Simulation summary

| compound | space group | system | functional | remark | result | measured |
|---|---|---|---|---|---|---|
| PdSi2 | Fm-3m, cubic | - | PET-OMat-S (machine-learned potential) | without LO-TO splitting | highest optical phonon frequency at Γ 239 cm^-1 | - |
| Ca3Zn2P4 | C2/m, monoclinic | - | GGA-PBEsol | - | Debye characteristic temperature from elastic data 423.3 K | - |
| MgCdZn2S4 | I-42m | -1.5% uniaxial strain along [110] | DD-PBE0 | - | calculated E_g^dir 3.480 eV | - |
| CaMg2ZnBi2N6 | P1, triclinic | - | GGA-PBEsol | doubtful: the gap is so narrow that the bands may be inverted | orientationally averaged effective hole mass (harmonic average) 0.869 m0 | - |
| scheelite-type yttrium vanadate | I41/a, tetragonal | under biaxial strain of -2% in the (100) plane | GGA-PBEsol | - | lowest Γ-point phonon frequency excluding acoustic modes (imaginary reported as negative) 149.3 cm^-1; average high-frequency dielectric constant 5.154; long-wavelength index of refraction (isotropic average) 2.270 | unstrained YVO4 (I41/amd): refractive index = 1.97 (at 800 nm) |
| magnetite (triiron tetraoxide) | Fd-3m, cubic | uniaxial ε_[001] = +3%, ε_⊥ = 0 | GGA-PBEsol | doubtful | lowest Γ-point phonon frequency excluding acoustic modes (imaginary reported as negative) 170.1 cm^-1 | - |
| Sc3Zn2Ge | P-3m1, trigonal | - | LDA | - | calculated bandgap energy 0.00 eV | - |
| hcp Ru | P63/mmc | - | r²SCAN | - | volume 13.5 Å³/atom | volume = 13.57 Å³/atom (diffraction) |
| LaSnO | P4/nmm, tetragonal | - | LDA | - | heat of formation -2.43 eV atom⁻¹ | - |
| La2TiTe | R-3m | on the lattice of La2IrTe | LDA | - | total magnetic moment per atom 0.39 μB per atom | - |
| TaNbTi2C2 | P3m1, trigonal | - | LDA+SOC | - | N(E) within ~0.2 eV of E_F 0.977 states/eV per atom | - |
| Zr3CuAl3Ge2 | P-62m, hexagonal | - | GGA-PBEsol | - | bulk modulus K 130 GPa | - |